[PBEsol] LiGaC (space group F-43m, no. 216): directionally averaged hole effective mass (harmonic mean) = 0.262 m₀, isotropic shear modulus μ (Hill approximation) = 122.4 GPa, Hill-averaged Young's modulus = 279.9 GPa, C11 = 331.3 GPa, C12 = 30.43 GPa, C44 = 106.7 GPa
[PBE+D3(BJ)] ordered TiSe1.5S0.5 (space group Cm, no. 8): V/N = 19.9 Å³/atom
[PBEsol] In2Ga2P3As (space group R3m), -3% biaxial strain in the (0001) plane (remark: doubtful: the gap is so narrow that the bands may be crossed or inverted): calculated lowest direct bandgap = 0.109 eV
[MACE-MPA-0 (machine-learned potential)] Sr2ScTaO6 (space group C2/c, no. 15), (001) biaxial strain, ε = +0.5% (remark: without LO-TO splitting): highest optical phonon frequency at Γ = 784 cm⁻¹
[GFN1-xTB (tight binding)] WZ indium arsenide: C44 = 11.04 GPa, isotropic Poisson ratio (VRH) = 0.382, Vickers hardness H_V from an empirical formula = 2.064 GPa, aggregate compressional wave velocity V_P = 3.571 km s⁻¹, polycrystalline shear wave velocity = 1.562 km s⁻¹, Debye temperature from elastic constants = 172.7 K [expt.: InAs (F-43m): Poisson's ratio = 0.3, longitudinal speed of sound = 4.28 km/s, transverse speed of sound = 2.35 km/s, Debye temperature = 262 K; InAs (sphalerite, F-43m): Vickers hardness = 3.3 GPa]
[PBE] TiGeO4 (space group P21/c): lowest optical phonon frequency at Γ (imaginary shown as negative) = -30.72 cm⁻¹, ⟨ε_∞⟩ = 6.262, orientationally averaged refractive index in the long-wavelength limit = 2.502
[PET-OMAD-S (machine-learned potential)] ordered Sn0.2Si0.3Ge0.5 (space group R3m, no. 160), uniaxially strained by +1.5% along [0001]: V/N = 24.2 Å³/atom
[PBEsol] In4GaP5 (space group Imm2), +3% uniaxial strain along [001]: longest In–X distance (X = first-shell neighbor) = 2.564 Å, average Poisson strain = -1.006 %
[PBE] SrAu5 (space group P6/mmm, no. 191), uniaxially strained by +1.5% along [0001]: lowest optical phonon frequency at Γ (imaginary shown as negative) = 36.26 cm⁻¹
[PBE] Ga5AlN6 (space group P31m, no. 157) (remark: without LO-TO splitting): highest optical phonon frequency at Γ = 670 cm⁻¹
[PBE] h-TiAl2, uniaxially strained by +1% along [010]: lattice parameter a = 3.923 Å, unit-cell parameter b = 12.27 Å, c-axis lattice parameter = 3.997 Å, ρ_calc = 3.515 g/cc, avg. NN distance r_NN = 2.739 Å, shortest bond length from Al to its first coordination sphere = 2.724 Å [expt.: TiAl2 (Cmmm): a = 3.959, b = 12.094, c = 4.032 Å (diffraction, on the paper's own axes); unstrained TiAl2 (I41/amd): density = 3.512 g/cm³ (X-ray density)]
[PBEsol] TaNb2CN2 (space group P3m1, no. 156), (0001) biaxial strain, ε = +0.5%: (0001) out-of-plane strain = -0.160 %